DFT results

formula  space group  system  method  remark  result  observed
tetragonal Mg2SSe  P-4m2, #115  -  revPBE  -  volume 26 Å³ per atom  -
cubic strontium magnesium tungstate  -  -  TPSS  doubtful: it includes the strain energy of another functional's geometry  E_f -2.8 eV per atom  -
tetragonal PtFeCo3Ni3  P4mm, #99  -0.5% isotropic strain within the (001) plane  PBE  -  out-of-plane strain normal to (001) 0.588 %  -
HfNiGe2Si2  C2  on the lattice of TiNiGe2Si2  r2SCAN  -  average DOS within approximately ±0.2 eV of the Fermi level 0.481 states/eV per atom  -
rhombohedral Pb2ZrRuO6  R3m, #160  under 8 GPa  r2SCAN  -  net magnetic moment μ 0.2 μB per atom  -
rhombohedral Zn2SeTe  R3m, #160  +1% [0001] uniaxial strain  Stillinger-Weber (force field)  -  volume 26 Å³ per atom  -
monoclinic SnGe8Si  Cm, #8  -  PET-OMat-S (machine-learned potential)  -  volume 25 Å³ per atom  -
monoclinic CrTiCN  Cm, #8  under +1.2% shear between [001] and [010]  PET-OMat-S (machine-learned potential)  -  strain energy 0.403 meV/atom; shearing stress (τ) 1.058 GPa  -
hexagonal Ge3Si  P-6m2, #187  +3% [0001] uniaxial strain  GFN1-xTB (tight binding)  doubtful: the gap is so narrow that the bands may be crossed or inverted  calculated E_g^dir 0.243 eV  -
monoclinic V3MnP3  C2/m, #12  -  PBE  -  E_f -0.8 eV per atom  -
tetragonal Mn2Co5Pt  P4/mmm, #123  -  PET-OMat-S (machine-learned potential)  -  elastic constant C44 159.0 GPa; ν_H 0.198; polycrystalline P-wave velocity 5.374 km/s; polycrystalline transverse sound velocity 3.298 km/s; Debye temperature from elastic constants 481.5 K  -
hexagonal AgCdC12  P6/mmm, #191  -  r2SCAN  -  average DOS within approximately ±0.4 eV of the Fermi level 0.076 states/eV per atom  -
orthorhombic Mg3SSeTe  Imm2, #44  -  LDA  -  electron effective mass 0.20 mₑ  -
orthorhombic PbZrO3 (lead zirconate)  Amm2, #38  +1.6% isotropic strain within the (001) plane  PBEsol  -  electron effective mass 0.34 mₑ  -
L10 AgAu  P4/mmm  +2% uniaxial strain along [100]  r2SCAN  doubtful  average nearest-neighbor distance 2.888 Å; shortest Ag–neighbor distance in the first coordination shell 2.888 Å; distance from silver to the furthest atom in its first coordination sphere 2.943 Å  -
monoclinic W4S3Se5  Cm, #8  Cm ordered phase, 55% dissimilar pairs  PET-OMat-S (machine-learned potential)  doubtful: it includes the strain energy of another functional's geometry  total energy with respect to the Cm configuration with 50% unlike-atom pairs -1.875 meV/atom  -
trigonal Zn3In2S6  P3m1, #156  +1.5% [1-100] uniaxial strain  r2SCAN+D3(BJ)  -  volume 21 Å³ per atom  unstrained Zn3In2S6 (P3m1): volume 22.29 Å³/atom (diffraction)
MoSSe  -  two-dimensional (2D) nanosheet, ε_biax = +4.8% in plane  Stillinger-Weber (force field)  -  lowest optical phonon frequency at Γ (imaginary shown as negative) 121.5 cm⁻¹  -
InAs  Immm  -  PBEsol  -  volume 23 Å³ per atom  InAs (F-43m): volume 27.79 Å³/atom (diffraction)
FePt  R-3m  -  PBEsol  -  volume 14 Å³ per atom  FePt (P4/mmm): volume 13.80 Å³/atom (diffraction)
hexagonal RuVCN  P6_3mc, #186  -  r2SCAN  -  average DOS within approximately ±0.2 eV of the Fermi level 0.645 states/eV per atom  -
trigonal Au3Bi2  P-3m1, #164  -  PET-OMAD-S (machine-learned potential)  doubtful: it relaxed to a cell whose proportions differ from the given one's by over 8%; without LO-TO splitting  highest phonon wavenumber at q = 0 (without LO–TO splitting) 124 cm⁻¹  -
tetragonal Ga2AlNSb2  I-4m2, #119  -2% isotropic strain within the (110) plane  PBE  -  unit-cell parameter a 3.986 Å; unit-cell edge length c 17.04 Å; density 5.208 g/cm^3; average nearest-neighbor distance 2.388 Å; shortest Sb–neighbor distance in the first coordination shell 2.604 Å; distance from antimony to the furthest atom in its first coordination sphere 2.632 Å  -
B1 scandium nitride  -  in the HfN lattice  PBE  -  ν_H 0.187; polycrystalline P-wave velocity 9.577 km/s; polycrystalline transverse sound velocity 5.943 km/s; Debye temperature from elastic constants 862.2 K  unstrained ScN (Fm-3m): Debye temperature 721 K